Simulation summary

Calculations on Sr4SbTe2Cl (space group I4/mmm) with HSE12s+SOC yield a computed smallest direct gap of 1.593 eV.

Calculations on Si5CGe4 (space group I-4m2) (under 6 GPa pressure) with r²SCAN yield a lattice constant a of 3.678 Å, a lattice constant c of 26.21 Å, a density of 4.149 g/cm³, a mean distance to the nearest neighbour of 2.237 Å, a shortest distance from C to its first shell of neighbours of 2.065 Å and a longest distance from C to its first shell of neighbours of 2.065 Å.

With DD-RSH-CAM, we obtain for InP (space group P42/mnm) a computed smallest direct gap of 1.393 eV. Experiment gives InP (F-43m) a band gap of 1.42 eV (Varshni fit to 0 K).

With GGA-PBEsol, we obtain for MgAuCa2 (space group P4/mmm) (same cell size and shape as Ca2AuAg) a computed band gap of 0.00 eV.

With PET-OMat-S (machine-learned potential), we obtain for GaAuLaMg (space group F-43m) a lowest optical phonon at the zone centre (negative if imaginary) of 66.25 cm⁻¹.

With PET-OMat-S+D3(BJ) (machine-learned potential), we obtain for SnTi3O8 (space group C222) a mean lattice thermal conductivity at 300 K of 5.072 W/(m K) and a mean lattice thermal conductivity at 300 K with a single isotope of each element of 5.088 W/(m K).

Calculations on Ga6InP7 (space group R3m) (+1% (0001) biaxial strain) with HSE yield a lowest optical phonon at the zone centre (negative if imaginary) of 42.74 cm⁻¹.

Calculations on Pb4SiGe3 (space group P3m1) (-2.25% biaxial strain in the (10-10) plane) with optB88-vdW yield a density of states within about 0.2 eV of the Fermi level of 0.219 states/eV per atom, an energy relative to the unstrained cell of 7.634 meV/atom and a mean in-plane stress, positive in tension of -1.651 GPa.

With GGA-PBEsol, we obtain for Al3GaAsSb3 (space group R3m) (remark: without LO-TO splitting) a highest zone-center phonon frequency of 351 cm⁻¹.

Calculations on ZrMg6S8 (space group Fm-3m) with PET-OMAD-S+D3(BJ) (machine-learned potential) yield a longitudinal speed of sound in a polycrystal of 6.944 km/s, a transverse speed of sound in a polycrystal of 4.147 km/s and an elastic Debye temperature of 523.6 K.

With r²SCAN, we obtain for Cu2RuNb (space group P4/mmm) (remark: doubtful) a resistivity from phonons at 300 K (in the basal plane) of 20.65 μΩ cm, a resistivity from phonons at 300 K (along c) of 43.76 μΩ cm, an electron-phonon coupling constant λ of 0.537 and an electrons' mean free path at 300 K of 4.087 nm.

Calculations on MgBaB2O5 (space group C2) with r²SCAN+D3(BJ) yield a volume of 12.9 Å³ per atom.

With PET-OMAD-S (machine-learned potential), we obtain for chromatite (calcium chromate) (remark: without LO-TO splitting) a highest zone-center phonon frequency of 924 cm⁻¹.

With BEEF-vdW, we obtain for SnCd2SiAs4 (space group I-4) a volume of 27.6 Å³ per atom.

Calculations on Y4Sr3O9 (space group R3) with GGA-PBEsol yield a volume of 15.8 Å³ per atom.

Calculations on PbAl2ZrO6 (space group P-3m1) with GGA-PBEsol yield a hole mass (harmonic mean over directions) of 1.430 m_e, a shear modulus (Hill average) of 59.47 GPa, a Young's modulus (Hill average) of 159.0 GPa, an elastic constant C11 of 201.7 GPa and an elastic constant C12 of 113.6 GPa.

Calculations on BeOsSn (space group I4mm) with RPA@r²SCAN yield a formation energy of 0.00 eV per atom.

With r²SCAN+rVV10, we obtain for WSTe (space group P-6m2) a volume of 21.5 Å³ per atom.

Calculations on zirconium diantimonide (space group I4/mcm) with MACE-MPA-0 (machine-learned potential) yield a lowest optical phonon at the zone centre (negative if imaginary) of 31.63 cm⁻¹.

Calculations on RuLaBa2O6 (space group R-3) (uniaxial strain ε = +2% along [11-20]) with r²SCAN (remark: not the ground state) yield a largest spin moment on one atom of 1.818 μB, an energy relative to the unstrained cell of 2.048 meV/atom and a uniaxial stress, positive in tension of 2.385 GPa. Measurements on unstrained RuLaBa2O6 (P-1) find an ordered moment of 1.96 μB (powder, for Ru, neutron diffraction).

With AM05, we obtain for TcRbF6 (space group Fm-3m) (remark: without LO-TO splitting) a highest zone-center phonon frequency of 654 cm⁻¹.

With PBEsol+SOC, we obtain for NaIH6 (space group R-3m) a volume of 18.7 Å³ per atom.

Calculations on Ta3Pd (space group Pm-3n) with r²SCAN yield a density of 15.65 g/cm³, a mean distance to the nearest neighbour of 2.659 Å, a lattice constant a of 5.165 Å and a mean distance from the Pd site to its 12 nearest neighbours of 2.887 Å.

Calculations on beta-TaNO (space group P21/c) (-2% (001) biaxial strain) with r²SCAN yield a lowest optical phonon at the zone centre (negative if imaginary) of 136.7 cm⁻¹, a mean electronic relative permittivity of 7.960 and a long-wavelength refractive index (mean over directions) of 2.821.

With WC, we obtain for Ca2SSe (space group R-3m) (-1.5% (0001) biaxial strain) an energy relative to the unstrained cell of 3.966 meV/atom and a mean in-plane stress, positive in tension of -1.667 GPa.

Calculations on AlHg2AgSe2S2 (space group Cm) with GGA-PBEsol yield a formation energy of -0.38 eV per atom.

Calculations on base-centered orthorhombic (BCO) TiNi ((001) in-plane biaxial strain of -1.5%, no out-of-plane cell relaxation) with HSE yield a computed band gap of 0.00 eV. Measurements on unstrained TiNi (phase not stated) find a band gap of 0 eV (metallic, no gap).

With LDA, we obtain for Zn2MgCu3Ir6 (space group Cmm2) (remark: doubtful: it includes the strain energy of another functional's geometry) an energy of mixing from Ir2CuZn and Ir2CuMg in the P4mm structure of -8.877 meV/atom.

With MACE-MPA-0 (machine-learned potential), we obtain for TlHgAs3O6 (space group R3) a lowest optical phonon at the zone centre (negative if imaginary) of 40.59 cm⁻¹.

With rev-vdW-DF2, we obtain for AlGa4P2Sb3 (space group Cm) (remark: doubtful) a mean electron effective mass of 0.05 electron masses.

With r²SCAN, we obtain for Ge2Si3 (space group P63/mmc) a formation energy of 0.47 eV per atom.

Calculations on Cu2SrTe2 (space group I4/mmm) (uniaxial strain ε = -2.4% along [100]) with HSE yield a lattice constant c of 14.29 Å, a density of 6.407 g/cm³, a mean distance to the nearest neighbour of 2.830 Å, a shortest distance from Cu to its first shell of neighbours of 2.670 Å, a longest distance from Cu to its first shell of neighbours of 2.920 Å and a mean transverse strain of 0.425 %.